Calculated properties

Within LDA, the (110) surface plane of B1 zinc oxide (13.8 Å thick) (remark: doubtful: it includes the strain energy of another functional's geometry) is found to have a surface energy σ of 1.84 J m⁻².
Within r²SCAN, a Zr-on-Y substitution (Zr_Y) in orthorhombic YRu3B2 (Cmmm) (-1.6% (10-10) epitaxial strain, dopant fraction 1/6) is found to have a D(E) averaged from about 0.4 eV below to about 0.4 eV above EF of 0.593 states/eV per atom.
Within PBE, orthorhombic BaCaTiNbO6 (Pmmm) (remark: doubtful: it includes the strain energy of another functional's geometry) is found to have a mixing enthalpy with respect to P4/mmm Ba2TiNbO6 and P4/mmm Ca2TiNbO6 of 8.112 meV atom⁻¹.
Within r²SCAN, orthorhombic TaTiSi2 (Cmmm) is found to have a D(E) averaged from about 0.2 eV below to about 0.2 eV above EF of 0.488 states/eV per atom.
Within GLLB-SC, WS2 (P63/mmc) is found to have an average electron effective mass of 0.52 m_0.
Within r²SCAN, cubic LaOs4As12 (Im-3) is found to have a lattice parameter a of 8.576 Å. Measurements on LaOs4As12 (Im-3) find a = 8.542 Å (single crystal, 295 K, single-crystal X-ray diffraction).
A neutral Sb-on-Al antisite in InAl2Sb3 (I-4m2) (30-atom cell) was studied in HSE06 (remark: doubtful), where its calculated largest energy gap near the Fermi level equals 0.839 eV.
Neutral Sb on the Te site (Sb_Te) (3-fold site) in rhombohedral Sb2SeTe2 (R3m) (35-atom simulation cell) was studied in PBE+D3(BJ), where its mean outward displacement of first-shell atoms from the defect site equals -0.144 Å and its maximum host-atom displacement equals 0.170 Å.
A B-on-N substitution (B_N) in hexagonal HfNb3C2N2 (P-6m2) (1 in every 8 substituted) was studied in r²SCAN, where its D(E) averaged from about 0.4 eV below to about 0.4 eV above EF equals 0.348 states/eV per atom.
Within HSE06@PBE, the (11-20) surface plane of rhombohedral sodium yttrium sulfide (R-3m) (4.0 Å thick) is found to have an electron affinity (EA) of 2.15 eV.
Within PBE, a neutral vacancy on the Nb sublattice (V_Nb) in orthorhombic Zr2NbMoN4 (Pmm2) (32-atom supercell, referenced to the pure elements) (remark: doubtful: it includes the strain energy of another functional's geometry) is found to have a defect formation energy of 0.56 eV.
A Ge-on-P substitution (Ge_P) (next to 4 Nb and 2 Ta) in orthorhombic ordered Ta0.5Nb0.5P (Imm2) (1 in every 18 substituted) was studied in PBE, where its lattice parameter a equals 3.335 Å, its unit-cell parameter b equals 3.368 Å, its unit-cell parameter c equals 11.43 Å, its ⟨dNN⟩ (dopant site, 6-fold coordination) equals 2.601 Å and its change in cell volume per atom equals 0.591 %.
monoclinic Mg2SnSiN4 (P21) was studied in r2SCAN+D3(BJ)-ATM, where its average electron effective mass equals 0.30 m_0.
Within PBEsol+D3, neutral Sb on the Bi site (Sb_Bi) (site 1 of 3) in a sheet of Bi3SbTe6 (20-atom simulation cell) is found to have an electron affinity (EA) of 4.61 eV.
Within vdW-DF-cx, the (100) surface plane of tetragonal TaPO5 (P4/nmm) (16.2 Å thick) is found to have an IP of 7.57 eV.
Within PBE, monoclinic MgCd2In2SiO8 (Cm) is found to have a D_calc of 5.739 g/cm^3, a mean distance to the closest neighbouring atom of 1.977 Å, a lattice parameter a of 17.58 Å, a unit-cell parameter b of 3.338 Å, a unit-cell parameter c of 6.314 Å and a β (conventional cell) of 97.42 degrees.
Within PBEsol, Heusler MnCo2Si is found to have a D(E) averaged from about 0.2 eV below to about 0.2 eV above EF of 0.305 states/eV per atom, a ⟨vF⟩ of 5.076 10⁵ m/s, a spin polarization ratio near the Fermi energy of 98.38 % and a largest single-site spin moment (m_max) of 2.830 μ_B. Measurements on it find an ordered moment of 3.6 μB (L21, for Mn).
Within PBEsol, monoclinic YAl5N6 (P2/m) is found to have an average distance between Al and its 6 nearest neighbours of 2.085 Å.
Within revTPSS, orthorhombic VMnB (Fmmm) is found to have a magnetic moment of 0.20 Bohr magnetons per atom.
The (11-20) surface plane of trigonal InGaAsSb (P3m1) (4.4 Å thick) was studied in PBE, where its surface energy σ equals 0.33 J m⁻².
A neutral vacancy on the Zr sublattice (V_Zr) in tetragonal ordered Zr0.5Ti0.5O2 (I-4m2) (referenced to the elemental phases, 30 atoms per supercell, biaxial ε∥ = -1% in (001)) was studied in PBE (remark: doubtful: it includes the strain energy of another functional's geometry), where its defect formation energy equals 16.04 eV.
Within HSE06@PBE, α-germanium telluride (R3m) is found to have a calculated largest energy gap near the Fermi level of 0.685 eV and a calculated E_gap (HOMO-LUMO) of 0.685 eV. In experiments on it, the optical gap is 0.8 eV (crystalline, approximate absorption edge, probably Burstein-shifted above the true gap).
Within PBE+D3, the (100) surface plane of orthorhombic InGa2Al2Sb5 (Imm2) (8.9 Å thick) (remark: doubtful: it includes the strain energy of another functional's geometry) is found to have a surface energy σ of 0.61 J m⁻².
B substituting for Si in α-quartz SiO2 (P3121) (1 in 9) was studied in PBEsol, where its lattice parameter a equals 4.875 Å, its unit-cell parameter c equals 5.370 Å, its ⟨dNN⟩ (dopant site, 4-fold coordination) equals 1.465 Å and its change in cell volume per atom equals -3.727 %.
A Pt-on-Au substitution (Pt_Au) in hexagonal ScAuGe (P63mc) (1 in every 12 substituted) was studied in PBE, where its D(E) averaged from about 0.4 eV below to about 0.4 eV above EF equals 0.201 states/eV per atom.
Within LDA, the (010) surface plane of orthorhombic Pb4SnS5 (Immm) (11.6 Å thick) is found to have an IP of 4.42 eV.
Within PBE, indium arsenide is found to have a lattice parameter a of 6.174 Å. Measurements on it find a = 6.04 Å (cubic).
Within PBE, a neutral Fe vacancy in grattarolaite (Fe3PO7) (R3m) (33-atom cell) (remark: not the ground state) is found to have a total spin moment ms of the cell of 37.01 μ_B and a largest single-site spin moment (m_max) of 3.942 μ_B.
Within r2SCAN+rVV10, a Pb-on-Bi substitution (Pb_Bi) (site 2 of 2) in a sheet of ScBi2SbTe6 (1 in every 4 substituted) (remark: doubtful) is found to have a work function of 5.26 eV.
Within PBE, a Zr-on-Nb substitution (Zr_Nb) in orthorhombic NbCrP (Pnma) (25% Zr-doped) (remark: doubtful: the cell's symmetry or starting geometry may have kept it from a lower structure) is found to have a D(E) averaged from about 0.4 eV below to about 0.4 eV above EF of 0.807 states/eV per atom, a spin polarization ratio near the Fermi energy of 24.20 %, a total spin moment ms of the cell of 5.371 μ_B and a largest single-site spin moment (m_max) of 1.300 μ_B.
Within PBE, orthorhombic PdNiGeSi (Pmn21) is found to have an E_f of -0.40 eV/atom.
Within r²SCAN, the (010) surface plane of monoclinic InGaAlAs3 (Cm) (8.2 Å thick) (remark: doubtful: it includes the strain energy of another functional's geometry) is found to have a surface energy σ of 0.69 J m⁻².